{"formula": "Fe5Al2", "sg": "R-3m", "xc": "PBEsol", "atomic volume [Å³ per atom]": 11.6}
{"formula": "triclinic ordered In0.75Al0.25P0.625As0.375", "sg": "P1", "case": "Fe_Al (next to 2 As and 2 P), 1-in-4 replacement", "xc": "PBEsol", "remark": "doubtful: the moment doesn't fit the electron count, so bands are partly filled on this k-mesh", "total spin magnetic moment of the cell [μB]": 4.709, "largest on-site spin moment [μB]": 3.208}
{"formula": "orthorhombic ordered InP0.25As0.75", "sg": "Pmn21", "case": "(110) surface plane, t_film = 8.3 Å", "xc": "PBEsol", "CBM depth below vacuum [eV]": 4.15}
{"formula": "α-spodumene (AlLiSi2O6)", "experiment": "a = 9.474, b = 8.39, c = 5.219 Å (powder, 295 K, X-ray diffraction, on the paper's own axes), density 3.18 g/cm³ (spodumene, natural gem)", "xc": "HSE06", "lattice constant a [Å]": 9.521, "b-axis length [Å]": 8.386, "lattice parameter c [Å]": 5.222, "density ρ [g cm⁻³]": 3.167, "mean NN distance [Å]": 1.677, "lattice parameter β (conventional cell) [°]": 110.6}
{"formula": "RbLiCl2", "sg": "P4/nmm", "case": "Br substituting for Cl (4-fold site), 12.5% Br", "xc": "HSE06", "lattice constant a [Å]": 4.843, "lattice parameter c [Å]": 9.293, "⟨d⟩ from the doped site to its 4 NNs [Å]": 2.632, "atomic volume change ΔΩ/Ω0 [%]": 2.797}
{"formula": "CaGa3Al", "sg": "I4mm", "case": "Cd substituting for Al, 1 in 9", "xc": "SOGGA", "DOS near EF (about ±0.4 eV) [states/eV per atom]": 0.267}
{"formula": "monoclinic AlGaZn3N4", "sg": "Cc", "xc": "SevenNet-l3i5 (machine-learned potential)", "ΔEf [eV atom⁻¹]": -0.33}
{"formula": "NiAs-type MgSe", "sg": "P63/mmc", "case": "neutral Se vacancy, 36-atom cell", "xc": "r²SCAN", "avg. 1NN radial relaxation around the defect (+ outward, − inward) [Å]": -0.102, "largest host-atom relaxation distance [Å]": 0.137}
{"formula": "β-TeO3", "case": "Y_Te, 1-in-8 replacement", "xc": "r2SCAN-L", "total spin magnetic moment of the cell [μB]": 3, "largest on-site spin moment [μB]": 0.255}
{"formula": "CuBiMo2O8", "sg": "P1", "case": "neutral Bi interstitial, 36-atom cell", "xc": "PBEsol+U", "total spin magnetic moment of the cell [μB]": 1.001, "largest on-site spin moment [μB]": 0.885}
{"formula": "chalcostibite CuSbS2", "sg": "Pnma", "case": "Ga_Sb, 1-in-8 replacement", "xc": "r²SCAN", "lattice constant a [Å]": 6.107, "b-axis length [Å]": 3.788, "lattice parameter c [Å]": 14.48, "⟨d⟩ from the doped site to its 3 NNs [Å]": 2.207, "atomic volume change ΔΩ/Ω0 [%]": -0.324}
{"formula": "Ti6CrIr5", "sg": "Cmmm", "xc": "HSE06", "DOS near EF (about ±0.4 eV) [states/eV per atom]": 0.502}
{"formula": "rhombohedral SnTi4Te8", "sg": "R-3m", "case": "neutral N_i, supercell size: 26 atoms", "xc": "r2SCAN+D3(BJ)", "remark": "doubtful: the moment doesn't fit the electron count, so bands are partly filled on this k-mesh", "total spin magnetic moment of the cell [μB]": 0.777, "largest on-site spin moment [μB]": 0.569}
{"formula": "Ba2CaAu", "sg": "R3m", "case": "(11-20) surface, 6.7 Å film", "xc": "HSE06", "theoretical bandgap [eV]": 0.00}
{"formula": "rhombohedral ordered Cd0.25Hg0.75Te", "sg": "R3m", "xc": "r²SCAN", "lattice constant a [Å]": 4.652, "lattice parameter c [Å]": 45.48}
{"formula": "MnIr4", "sg": "I4/m", "case": "(001) surface, 7.6 Å film", "xc": "HSE06", "remark": "not the ground state", "work function [eV]": 5.07}